We ran HSE06 hybrid DFT on Ca2ZnGa (Fm-3m) and found that its energy of formation is -0.32 eV per atom.
We ran rev-vdW-DF2 on TlGaCl3F3 (P1) (remark: doubtful: it includes the strain energy of another functional's geometry) and found that its energy of mixing from TlGaF6 and TlGaCl6 in the R-3 structure is 30.16 meV/atom.
When BaNi2Sn2O7 (I4/mmm) is calculated with DFT (PBEsol) (remark: not the ground state), the lowest optical phonon at the zone centre (negative if imaginary) is 98.07 cm⁻¹.
We ran DFT (PBEsol) on SrCaY2Au4Zn4 (C2/m) (-2.4% biaxial strain in the (001) plane) and found that its energy relative to the unstrained cell is 7.725 meV/atom and its mean in-plane stress, positive in tension is -2.416 GPa.
We ran r²SCAN+SOC on HfPd3 (Pm-3m) and found that its calculated band gap is 0.00 eV.
When A7 Sb (+1.5% biaxial strain in the (10-10) plane) is calculated with HSE12s (remark: without LO-TO splitting), the top optical phonon is 169 cm⁻¹. In experiments on Sb (R-3m), the highest zone-centre phonon is 150 cm⁻¹ (at room temperature, by Raman spectroscopy, on crystalline antimony of 99.999% purity).
When HfSn2SSe5 (P3m1) is calculated with r²SCAN+rVV10 (remark: without LO-TO splitting), the top optical phonon is 322 cm⁻¹.
When Pt2PdSn (P4/mmm) is calculated with MACE-MPA-0 (machine-learned potential), the energy of formation is -0.44 eV per atom.
We ran PBEsol+SOC on MnAu2Ga (Fm-3m) (+2.4% uniaxial strain along [110]) and found that its density of states within about 0.2 eV of the Fermi level is 0.421 states/eV per atom, its largest spin moment on one atom is 3.809 μB and its largest orbital moment on one atom, in size is 0.014 μB.
When TaNbWZn (I4/mmm) is calculated with PET-OMat-S (machine-learned potential), the volume is 16.8 Å³ per atom.
We ran DFT (PBEsol) on CaCdCu4O6 (Pmm2) and found that its density of states within about 0.4 eV of the Fermi level is 0.287 states/eV per atom, its shear modulus (Hill average) is 27.80 GPa, its Young's modulus (Hill average) is 74.43 GPa, its Poisson's ratio (Hill average) is 0.339, its longitudinal speed of sound in a polycrystal is 4.413 km/s and its transverse speed of sound in a polycrystal is 2.181 km/s.
We ran HSE06 hybrid DFT on In2Al4N5As (Cm) and found that its calculated band gap is 0.00 eV.